Simulation summary

tetragonal B$_{2}$PN [P$\bar{4}$m2, tetragonal], (001) in-plane biaxial strain of -0.8% | PBE+D3 | lowest optical phonon at the zone centre (negative if imaginary) 418.6 cm⁻¹
hexagonal MoWTe$_{4}$ [P$\bar{6}$m2, hexagonal] | LDA | calculated smallest direct gap 1.006 eV
Tl2Ga2SeTe3 [Fmm2], +2% biaxial strain in the (100) plane, other dimensions held | PET-OMat-S (machine-learned potential) | energy relative to the unstrained cell 3.392 meV/atom | mean in-plane stress, positive in tension 0.808 GPa
monoclinic SnSi$_{3}$S$_{8}$ [C2, monoclinic], [010]–[001] shear strain: +3.6% | PW91 (remark: doubtful) | hole mass (harmonic mean over directions) 1.528 m_e
rhombohedral bismuth iron oxide | PBEsol | lattice constant a 5.545 Å | lattice constant c 13.63 Å | density 8.586 g/cm³ | mean distance to the nearest neighbour 2.011 Å | shortest distance from Bi to its first shell of neighbours 2.308 Å | longest distance from Bi to its first shell of neighbours 2.439 Å; vs experimental value: a = 5.588, c = 13.867 Å (trigonal), density 8.33 g/cm³ (rhombohedral R3c, powder, X-ray density, XRD Rietveld)
tetragonal Cd$_{6}$STe$_{5}$ [P$\bar{4}$m2, tetragonal] | HSE06@PBE | calculated smallest direct gap 1.293 eV
KLaTi2O6 [Amm2], +1% biaxial strain in the (001) plane | PET-OMAD-S (machine-learned potential) | lowest optical phonon at the zone centre (negative if imaginary) -107.5 cm⁻¹
WMoP2I2 [Pmc21], at 4 GPa | r2SCAN+D3(BJ) | density of states within about 0.4 eV of the Fermi level 0.535 states/eV per atom
MoSSe, two-dimensional structure | PW91 | lowest optical phonon at the zone centre (negative if imaginary) 135.2 cm⁻¹
trigonal InAl$_{2}$P$_{2}$N [P3m1, trigonal] | PBE | formation energy -0.28 eV per atom
NiSi2 [Fm-3m] | PBE | volume 13.5 Å³ per atom; vs experimental value: volume 13.17 Å³/atom (diffraction)
triclinic Bi$_{3}$SbSTe$_{5}$ [P1, triclinic] | PET-OMat-S+D3(BJ) (machine-learned potential) | bulk modulus 36 GPa
TaMoSe4 [P-6m2] | vdW-DF-cx | density of states within about 0.2 eV of the Fermi level 0.438 states/eV per atom
trigonal CoAgAl [P3m1, trigonal], lattice fixed to that of CoCuAl | SCAN | magnetic moment 0.46 μB per atom
trigonal CuZn$_{3}$O$_{4}$ [P3m1, trigonal] | PBEsol | density of states at the Fermi level 0.418 states/eV per atom | spin polarisation near the Fermi level -41.19 % | largest spin moment on one atom 0.227 μB
rhombohedral Sr$_{2}$NCl (strontium nitride chloride) [R$\bar{3}$m, rhombohedral] | PBE | lattice constant a 3.913 Å | lattice constant c 21.33 Å | density 3.958 g/cm³ | mean distance to the nearest neighbour 2.763 Å; vs experimental value: a = 3.889, c = 20.898 Å (diffraction)
orthorhombic AuCu$_{3}$Sn$_{4}$ [Pmma, orthorhombic] | r2SCAN | lattice constant a 5.234 Å | lattice constant b 4.175 Å | lattice constant c 14.53 Å | density 9.020 g/cm³ | mean distance to the nearest neighbour 2.655 Å | shortest distance from Au to its first shell of neighbours 2.617 Å
tetragonal SnGeO$_{2}$ [P4mm, tetragonal] | PBE0@PBE | calculated smallest direct gap 3.269 eV
Rh3Pd2Ni2 [R3m] | MACE-MPA-0 (machine-learned potential) | bulk modulus 211 GPa
trigonal SnSi$_{3}$ [P3m1, trigonal] | PBEsol | density 3.622 g/cm³ | mean distance to the nearest neighbour 2.417 Å | lattice constant a 4.014 Å | lattice constant c 6.670 Å | mean distance from the Sn site to its 4 nearest neighbours 2.542 Å
cubic MnPd$_{2}$Sb [Pm$\bar{3}$m, cubic] | PET-OMat-S (machine-learned potential) | bulk modulus 113 GPa
monoclinic NbWAsP$_{3}$ [Cm, monoclinic], +2.4% biaxial strain parallel to (001), zero out-of-plane strain | r2SCAN | calculated band gap 0.00 eV
BaZnF4 [Cmc21] | PBEsol (remark: without LO-TO splitting) | highest zone-center phonon 466 cm⁻¹
RuNiCu [P3m1] | PBE | density of states within about 0.2 eV of the Fermi level 1.135 states/eV per atom